First-principles data

* CuScTe₂ [R3m]: HSE06 hybrid DFT cell volume per atom 30.7 Å³/atom
* Y₂RhSi [Amm2]: DFT (PBEsol) cell volume per atom 21.2 Å³/atom
* BeHgZnTe₃ [Imm2]: PET-OMat-S (machine-learned potential) cell volume per atom 29.3 Å³/atom
* α-SnS [Pnma], -1.2% biaxial strain in the (010) plane: DFT (PBEsol) (remark: doubtful: it relaxed to a cell whose proportions differ from the given one's by over 8%) cell volume per atom 23.1 Å³/atom [observed: unstrained SnS (Pnma): volume 24.19 Å³/atom (diffraction)]
* Zn₂SnSiBiAs₃ [P1]: r²SCAN+SOC cell volume per atom 25.4 Å³/atom
* Si₂Sn [P4/nmm]: DFT (PBEsol) cell volume per atom 23.5 Å³/atom
* CoPtCu₁₀ [C2/m], at 3 GPa: MACE-MPA-0 (machine-learned potential) cell volume per atom 12.1 Å³/atom
* HfRuIrAl [F-43m], +2% uniaxial strain along [111]: vdW-DF2 cell volume per atom 16.6 Å³/atom
* K₃ScBr₆ [C2/m]: rev-vdW-DF2 cell volume per atom 34.9 Å³/atom
* Li2SnGeSe3S [Cm]: SevenNet-l3i5 (machine-learned potential) cell volume per atom 25.1 Å³/atom
* Cu2VTeS3 [Cm], -0.75% biaxial strain in the (001) plane: rVV10 cell volume per atom 22.5 Å³/atom
* Ba₂ZrPtO₆ [Fm-3m]: PET-OMAD-S (machine-learned potential) cell volume per atom 13.6 Å³/atom
* MgCdSSe [P3m1]: PET-OMat-S (machine-learned potential) cell volume per atom 26.4 Å³/atom
* TiTa₂Nb₃ [P4/mmm], +3% uniaxial strain along [110]: HSE06 hybrid DFT cell volume per atom 17.9 Å³/atom
* W3Fe [R-3m]: r2SCAN meta-GGA cell volume per atom 14.9 Å³/atom
* 2H-WS₂ [P6₃/mmc], at 4.5 GPa: GFN1-xTB (tight binding) cell volume per atom 16.1 Å³/atom [observed: WS2 (P63/mmc) at ambient pressure: volume 17.68 Å³/atom (diffraction)]